Formula	Space group	Functional	Volume [Å³ per atom]	experiment
Hf2TiO6	P42/mnm	r2SCAN+rVV10	11.7	-
W7Ta	P4/mmm, #123	r²SCAN	16.1	-
Al3Hf3N	Fd-3m, #227	r²SCAN	15.9	-
SrZn5	Pnma	r²SCAN	18.7	volume 19.59 Å³/atom (diffraction)
Ga3ZnTi4	Fmmm, #69	r²SCAN	15.4	-
Ti8C3N4	R-3m, #166	r²SCAN	10.4	-
Hf5Na4O12	P-3m1, #164	r²SCAN	13.9	-
SnAgCu	P63/mmc, #194	vdW-DF3-opt2	18.6	-